With N12, we obtain for substitutional Al on the W site in beta-WSi2 (1 in every 9 substituted) (remark: doubtful: it includes the strain energy of another functional's geometry) a substitution energy of 2.72 eV.
Calculations on MoZr3O8 (C222) with GGA-PBEsol yield a net moment of 0.17 μB/atom.
Calculations on a (100) slab of tetragonal MoRu4Al3 (I4/mmm, tetragonal) (slab thickness = 8.5 Å) with r2SCAN meta-GGA yield a surface energy of 2.63 J/m2.
With GGA-PBEsol, we obtain for a (010) slab of orthorhombic Pt5NiGeSi2 (Amm2, orthorhombic) (slab thickness = 5.8 Å) a work function of 5.27 eV.
Calculations on a (100) slab of tetragonal Tl2ZnF4 (I4/mmm, tetragonal) (slab thickness = 10.3 Å) with GGA-PBEsol yield an electron affinity of 2.97 eV.
With DFT-LDA, we obtain for monoclinic In2Ga2S5Se (C2, monoclinic) a calculated gap between filled and empty levels of 0.000 eV.
With r2SCAN+rVV10, we obtain for monoclinic Ge2BiSb3Te8 (Pm, monoclinic) a mean distance from Bi to its 6 nearest neighbours of 3.141 Å and a mean distance from Sb to its 6 nearest neighbours of 3.094 Å.
Calculations on monoclinic CuCdGaS3 (Cm, monoclinic) with WC (remark: doubtful: it includes the strain energy of another functional's geometry) yield an energy of formation of -0.59 eV/atom.
Calculations on Ti7Mn2 (C2/m) with SevenNet-0 (machine-learned potential) yield an energy of formation of -0.12 eV/atom.
Calculations on orthorhombic B2AsP (Pmc21, orthorhombic) with PET-MAD-S 1.6 (machine-learned potential) yield an energy of mixing from BP and BAs in the P63mc structure of 15.35 meV/atom.
With DFT-LDA, we obtain for substitutional Te on the As site in tetragonal BaGe2As2 (P42mc, tetragonal) (1 in every 16 substituted) (remark: doubtful: it includes the strain energy of another functional's geometry) a substitution energy of 0.15 eV.
With r2SCAN meta-GGA, we obtain for substitutional Cu on the Al site in B20 PtAl (1 in every 16 substituted) a lattice constant a of 4.875 Å, a mean distance from the doped site to its 7 nearest neighbours of 2.657 Å and a change in volume per atom of -0.168 %.
With BEEF-vdW, we obtain for trirutile-type NiTa2O6 a largest spin moment on one atom of 1.577 μB. In the lab, NiTa2O6 (P42/mnm) shows an ordered moment of 1.93 μB (tri-rutile, for Ni, 2 K, neutron powder diffraction).
Calculations on In2Al3Ga3P6Sb2 (Cm) with r2SCAN meta-GGA yield an energy of mixing from InGa3P3Sb and InAl3P3Sb in the P3m1 structure of 1.981 meV/atom.
With AM05, we obtain for a neutral N vacancy defect (next to 4 Ta) in trigonal Ta3NbC2N2 (P3m1, trigonal) (supercell of 32 atoms) a density of states within about 0.4 eV of the Fermi level of 0.501 states/eV per atom.
With r2SCAN meta-GGA, we obtain for a neutral O vacancy (site 3 of 3) in Ba2LaTi2O7 (I4/mmm) (24-atom cell, from the pure elements) (remark: doubtful: it includes the strain energy of another functional's geometry) a defect formation energy of 6.29 eV.